Computed values

Task: estimate the a learned potential, on a structure that the potential relaxed and DFT didn't result for F4 K1 Mo1 (#5).
Answer: MLIP-relaxed volume (no DFT relaxation) 16.61 A^3/atom, MLFF formation energy E_form of the MLFF-optimised structure without DFT re-optimisation -2.600 eV per atom and ΔE_MLIP vs. competing phases (MLIP-relaxed, not DFT-relaxed) 67 meV per atom

Q: What does DFT (PBE) give for As1 Sc2 (#129)?
A: The atomic volume is 20.0 A^3/atom.

Q: What does r²SCAN+U give for Fe1 Mg1 Mo1 O4 (#74)?
A: The ΔEf is -2.18 eV per atom.

Q: What does DFT (PBE) give for Cu1 O2 Pt1 (#47)?
A: The net spin moment is 0.00 Bohr magnetons per atom.

Q: What does DFT (PBE) give for ScPtIn (Pnma)?
A: The net spin moment is 0.00 Bohr magnetons per atom.

Q: What does DFT (r2SCAN) give for Fe2SiO4 (Imm2)?
A: The atomic volume is 9.8 A^3/atom.
Experiment gives Fe2SiO4 (Pnma) a volume of 10.94 Å³/atom (153 K, diffraction).

Task: estimate the DFT (r2SCAN) result for Au1 Ge1 Pd4 Sc1 (#123).
Answer: G-modulus 57.9 GPa and elastic modulus (E) 155 GPa

Q: What does r²SCANh give for Br1 Mg2 P3 (#15)?
A: The net spin moment is 0.00 Bohr magnetons per atom.

Q: What does PBEsol+DMFT at 600 K with a fixed double counting, paramagnetic give for Fe4Co5Ge3 (Imm2) (double counting: fixed, kelvin: 600)?
A: The DMFT gap in the paramagnetic phase is 0.0 eV, the max. long-lived local moment mz (DMFT, PM phase) is 2.5 Bohr magnetons and the largest equal-time local moment along one axis in DMFT is 2.75 Bohr magnetons.

Q: What does r²SCAN+rVV10 give for H2 Se4 Ta1 V1 (#187)?
A: The net spin moment is 0.00 Bohr magnetons per atom.

Q: What does DFT (r2SCAN) give for Ba1 Hg6 La2 (#191)?
A: The G-modulus is 17 GPa and the elastic modulus (E) is 45 GPa.

Task: estimate the HSE06+D3 result for As2 Se2 Te1 (#8).
Answer: atomic volume 25.4 A^3/atom

Q: What does DFT (r2SCAN) give for Cs3CuO3 (Cmcm)?
A: The atomic volume is 24.9 A^3/atom.

Task: estimate the hybrid DFT (HSE06) result for CsMgI3 (cesium magnesium iodide) (#221).
Answer: calculated bandgap 2.14 eV
When CsMgI3 (CsNiCl3 type, P63/mmc) is measured, the band gap is 4.8 eV (approximate value).

Q: What does DFT (r2SCAN) give for Al8 Mn4 Y1 (#139)?
A: The calculated bandgap is 0.00 eV.

Q: What does DFT (r2SCAN) give for Cd1 Li1 P1 (#62)?
A: The net spin moment is 0.00 Bohr magnetons per atom.

Task: estimate the r²SCAN+U result for FeCrI2F2 (Pmna).
Answer: ΔEf -1.51 eV per atom

Q: What does DFT (r2SCAN) give for Ta2Fe3Co3 (P-4m2)?
A: The maximum local magnetic moment is 3.17 Bohr magnetons, the μ_0M_s is 1.39 T, the magnitude of the spin polarization at the Fermi level is 46 % and the energy gain of the FM state over the most stable alternative spin configuration is 100 meV per magnetic atom.

Q: What does DFT (PBE) give for Er1 Ge1 Ti1 (#129) (remark: 4f levels left out)?
A: The calculated bandgap is 0.00 eV.

Q: What does r²SCAN+U give for Cl2 I1 W1 (#63)?
A: The maximum local magnetic moment is 1.88 Bohr magnetons, the μ_0M_s is 0.00 T and the energy gain of the FM state over the most stable alternative spin configuration is -182 meV per magnetic atom.

Task: estimate the DFT (r2SCAN) result for B4 Fe1 Yb1 (#65).
Answer: ΔEf -0.54 eV per atom

Task: estimate the r²SCAN+rVV10 result for MoKrI3 (P-31m).
Answer: calculated bandgap 2.12 eV

Q: What does DD-r²SCANH with spin-orbit coupling give for As1 B2 P1 (#122)?
A: The calculated bandgap is 1.87 eV.

Q: What does DFT (PBE) give for B2 Cs1 F7 (#44)?
A: The net spin moment is 0.00 Bohr magnetons per atom.